Simulation summary

With r2SCAN+SOC, we obtain for a (10$\bar{1}$0)-oriented surface of 1T-PtTe$_{2}$ (7.0 Å film) a work function of 4.90 eV. Measurements on PtTe2 (1T, P-3m1) find a work function of 4.65 eV (single crystal, (001) face, ultraviolet photoelectron spectroscopy).

Calculations on the (110) surface of YHg (space group Pm-3m) (7.8 Å film) with optB88-vdW yield a work function of 3.90 eV.

With HSE06, we obtain for GaB$_{5}$N$_{5}$As (space group No. 1) a calculated band gap of 0.00 eV.

Calculations on a Ge-on-Al substitution (site 1 of 2) in Ga$_{2}$AlAs$_{3}$ (space group No. 1) (1 in 4) with PBEsol (remark: doubtful) yield a substitution energy of 1.39 eV.